First-principles data

Within DFT (r2SCAN), TaW₆Nb (P4/mmm, No. 123) is found to have a c33 of 496.3 GPa, a c44 of 108.7 GPa, a ν_VRH of 0.308, an isotropic aggregate V_P of 5.096 km/s, a speed of sound (shear waves, polycrystal) of 2.683 km/s and a Debye temperature (elastic) of 352.2 K.
VMnPd6 (P4/mmm) was studied in DFT-PBEsol, where its atomic volume equals 14 Å3/atom.
CuFe3Ni3 (R3m) was studied in DFT (r2SCAN), where its atomic volume equals 11 Å3/atom.
Within PET-OMAD-S+D3(BJ) (machine-learned potential), C₃₀H₃₆Br₂N₂O₄ (P1̄, No. 2) (remark: without LO-TO splitting) is found to have a top zone-centre optical mode of 3069 1/cm.
CaGaF₅ (C2/m, No. 12) was studied in DFT (r2SCAN), where its crystal density equals 3.377 g/cm3, its mean nearest-neighbour (NN) spacing equals 1.928 Å, its cell parameter a equals 7.530 Å, its unit-cell parameter b equals 8.105 Å, its length of lattice vector c equals 3.833 Å and its angle β between the conventional lattice vectors a and c equals 120.6 degrees.
NaBeAs (P4/nmm, No. 129) was studied in DFT-PBEsol, where its c13 equals 22.72 GPa, its c33 equals 69.75 GPa, its c44 equals 30.53 GPa, its ν_VRH equals 0.225, its isotropic aggregate V_P equals 5.120 km/s and its speed of sound (shear waves, polycrystal) equals 3.051 km/s.
HfTi₅Sn₄ (P4/m, No. 83) (+1.5% (001) biaxial strain) was studied in r²SCAN-L, where its calculated band gap equals 0.0 eV.
Within r²SCANh, Cd₂Sn₂AsSb₃ (C2, No. 5) (-2.25% biaxial strain parallel to (100), zero out-of-plane strain) is found to have a calculated band gap of 0.5 eV.
Within AM05, Ba2Mg4Au2ZnCd (P4mm) (remark: doubtful) is found to have a DOS near E_F (about ±0.4 eV) of 0.582 states/eV per atom.
ScGaAlN3 (P3m1) (+5.4% shear strain between [0001] and [11-20]) was studied in r²SCAN+rVV10, where its strain energy equals 11.56 meV atom⁻¹ and its τ equals 6.941 GPa.
antifluorite K₂O was studied in AM05, where its ν_VRH equals 0.301, its isotropic aggregate V_P equals 4.394 km/s, its speed of sound (shear waves, polycrystal) equals 2.345 km/s and its Debye temperature (elastic) equals 278.8 K.
MnGa2Se4 (I-4) (spins parallel) was studied in DFT-PBEsol, where its atomic volume equals 24 Å3/atom. When MnGa2Se4 (I-4) is measured, the volume is 24.76 Å³/atom (diffraction).
Within hybrid DFT (HSE06), Ba₂BiI (P4/mmm, No. 123) is found to have a calculated band gap of 0.0 eV.
CuCoF4 (Immm) was studied in hybrid DFT (HSE06), where its largest local spin magnetic moment μ_spin equals 2.780 Bohr magnetons.
Sn₂Se (P6₃/mmc, No. 194) was studied in HSEsol (remark: doubtful), where its DOS near E_F (about ±0.2 eV) equals 0.402 states/eV per atom.
Within DFT-PBEsol, NaAlTe₂ (I4̄2d, No. 122) is found to have a hole effective mass m_h* harmonically averaged over directions of 0.441 m₀, a c11 of 48.13 GPa, a c12 of 20.99 GPa, a c13 of 20.17 GPa and a c33 of 17.30 GPa.